DFT results

With AM05, we obtain for Ti3VB4 (Pm) (remark: doubtful: it includes the strain energy of another functional's geometry) a formation energy from the elements of -0.9 eV atom⁻¹.

Calculations on Ti$_2$AlCuO$_6$ (R3, no. 146) with PBEsol (remark: doubtful) yield a hole conductivity effective mass (directional harmonic mean) of 4.170 m0.

With PBEsol, we obtain for ordered PtGe$_{0.375}$Si$_{0.625}$ (Pm, no. 6) (remark: doubtful: it includes the strain energy of another functional's geometry) a formation energy from the elements of -0.7 eV atom⁻¹.

With r²SCANh, we obtain for ordered PbHf$_{0.5}$Ti$_{0.5}$O$_3$ (P4mm, no. 99) (+1.5% (100) biaxial strain, out-of-plane dimension fixed) a theoretical smallest direct gap of 4.056 eV.

With LDA, we obtain for B2 nickel monoaluminide (Pm$\bar{3}$m, no. 221) (-0.75% isotropic strain within the (111) plane) an average volume per atom of 11 Å3/atom. In experiments on unstrained NiAl (Pm-3m), the volume is 11.96 Å³/atom (diffraction).

Calculations on Bi4PO4I (C2/m) (+2% biaxial strain in the (010) plane) with PBEsol yield an average volume per atom of 20 Å3/atom.

With PBE, we obtain for ordered Ti$_{0.75}$Zr$_{0.25}$Si (Pmmm, no. 47) a theoretical band gap of 0.0 eV.

With rev-vdW-DF2, we obtain for β-GaNi an electronic density of states near the Fermi level (within about 0.2 eV) of 0.435 states/eV per atom and a mean Fermi speed of 6.935 10⁵ m/s.

With PBE+D3(BJ), we obtain for ScLuCl$_6$ (R3, no. 146) a hole conductivity effective mass (directional harmonic mean) of 1.385 m0.

With PBE, we obtain for ordered ZnS$_{0.5}$Se$_{0.5}$ (P3m1, no. 156) (remark: without LO-TO splitting) a highest phonon wavenumber at q = 0 (without LO–TO splitting) of 285 cm-1.

Calculations on VWTiC$_2$ (R3m, no. 160) (+2.4% isotropic strain within the (0001) plane) with LAK yield an electronic density of states near the Fermi level (within about 0.2 eV) of 0.365 states/eV per atom.

Calculations on Ta$_2$O$_5$ (tantalum(V) oxide) (Pmmn, no. 59) with PBEsol yield a theoretical smallest direct gap of 2.696 eV. Experimentally, Ta2O5 (Amm2) has a band gap of 4.0 eV (powder, diffuse reflectance).

With PBEsol, we obtain for In$_2$NSb (R3m, no. 160) an electronic density of states near the Fermi level (within about 0.2 eV) of 0.367 states/eV per atom and a mean Fermi speed of 5.263 10⁵ m/s.

With PBE, we obtain for W$_2$TaO$_8$ (Cmmm, no. 65) a formation energy from the elements of -2.3 eV atom⁻¹.

With PBE, we obtain for WHfO$_5$ (Cm, no. 8) (remark: doubtful) a hole conductivity effective mass (directional harmonic mean) of 3.220 m0.

Calculations on SnAs (Fm-3m) (on the lattice of SnSb) with optB86b-vdW yield an electronic density of states near the Fermi level (within about 0.2 eV) of 0.476 states/eV per atom, a mean Fermi speed of 11.25 10⁵ m/s, a Voigt–Reuss–Hill shear modulus of 22.10 GPa, a Hill-averaged Young's modulus of 50.43 GPa, a second-order elastic constant C$_{11}$ of 54.52 GPa and a second-order elastic constant C$_{12}$ of 7.88 GPa.

With MACE-MPA-0 (machine-learned potential), we obtain for Zr$_3$SrBa$_2$O$_9$ (P4/mmm, no. 123) a K$_0$ of 152 GPa.

With PBEsol, we obtain for Au2PbP2 (Cmcm) (+1.5% biaxial strain in the (001) plane, other dimensions held) (remark: doubtful) an energy difference ΔE with respect to the unstrained lattice of 5.879 meV per atom.

Calculations on Al$_3$P$_2$Sb (P3m1, no. 156) with r2SCAN yield an average volume per atom of 23 Å3/atom.

Calculations on AlMoTaTi (F$\bar{4}$3m, no. 216) with revTPSS (remark: doubtful) yield an electronic density of states near the Fermi level (within about 0.2 eV) of 0.342 states/eV per atom and a mean Fermi speed of 2.240 10⁵ m/s.

With GW (G0W0@PBEsol), we obtain for BAlN$_2$ (P$\bar{4}$m2, no. 115) a theoretical band gap of 4.5 eV.

With PET-OMat-S (machine-learned potential), we obtain for W$_2$Ta$_3$C$_5$ (C2/m, no. 12) (-1.5% isotropic strain within the (001) plane) an energy difference ΔE with respect to the unstrained lattice of 7.190 meV per atom and a ⟨σ$_∥$⟩ (tension positive) of -8.552 GPa.

Calculations on ZrTi2GeO8 (P2) (+3% uniaxial strain along [010], other dimensions held) with PET-OMat-S (machine-learned potential) yield an energy difference ΔE with respect to the unstrained lattice of 8.558 meV per atom and a uniaxial stress σ (positive in tension) of 7.306 GPa.

Calculations on a sheet of SnGeBi4Te8 (+3% uniaxial strain in its plane, at right angles to a shortest lattice vector) with PBE yield an ionization potential of 5.0 eV.